Calculations on Hf(0001)/La2O3(0001) with r2SCAN+rVV10 (remark: this method failed a lab check: a work of adhesion's change between two substrates) yield an interface separation energy of 1.74 J/m², an adhesion energy Wad (capped at twice the metal's surface energy) of 1.74 J/m² and a Young's contact angle of 101 degrees.

When TeO3 (VF3-type rhombohedral (phase I, beta-TeO3), R-3c) is measured, the band gap is 3.25 eV (powder). Calculations on TeO3 (R32) with hybrid DFT (HSE06) yield a calculated direct band gap of 2.35 eV and a calculated SOC-corrected band gap of 2.35 eV.

Calculations on monoclinic Al2O3(100) covered by Ag(100) with r2SCAN+rVV10 yield a shortest nearest-neighbor distance across the interface of 2.69 Å and an interface dipole potential of 1.08 eV.

Calculations on TiAl(101) covered by NiAl(110) with r2SCAN+rVV10 yield a work of separation per unit area of 3.28 J/m², a shortest nearest-neighbor distance across the interface of 2.36 Å and a contact potential difference of 0.536 eV.

Calculations on NaCl(110) on top of Ga2AsP(100) [zincblende (110)], lattice match 2 with r2SCAN+rVV10 with HSE06 band edges yield an Ev(NaCl) - Ev(Ga2AsP) of -3.87 eV and an Ec(NaCl) - Ec(Ga2AsP) of 1.06 eV.

Calculations on Ba4PbTi2SnO12 (P4/mmm) with DFT (r2SCAN) yield a shear modulus of 98 GPa and a Young's modulus of elasticity of 245 GPa.

Calculations on the In0.1875Ga0.8125As0.6875Sb0.3125/Al0.5Ga0.5As0.4375Sb0.5625 heterojunction on a (001) InP substrate with HSE06+SOC yield an Ec(Al0.5Ga0.5As0.4375Sb0.5625) - Ec(In0.1875Ga0.8125As0.6875Sb0.3125) of 0.763 eV, an Ev(In0.1875Ga0.8125As0.6875Sb0.3125) - Ev(Al0.5Ga0.5As0.4375Sb0.5625) of 0.0552 eV, a calculated bandgap of In0.1875Ga0.8125As0.6875Sb0.3125 of 0.569 eV and a calculated bandgap of Al0.5Ga0.5As0.4375Sb0.5625 of 1.39 eV.

Calculations on Li2S(111) covered by Ti(0001) with r2SCAN+rVV10 yield a shortest nearest-neighbor distance across the interface of 2.63 Å and an interface dipole potential of 2.99 eV.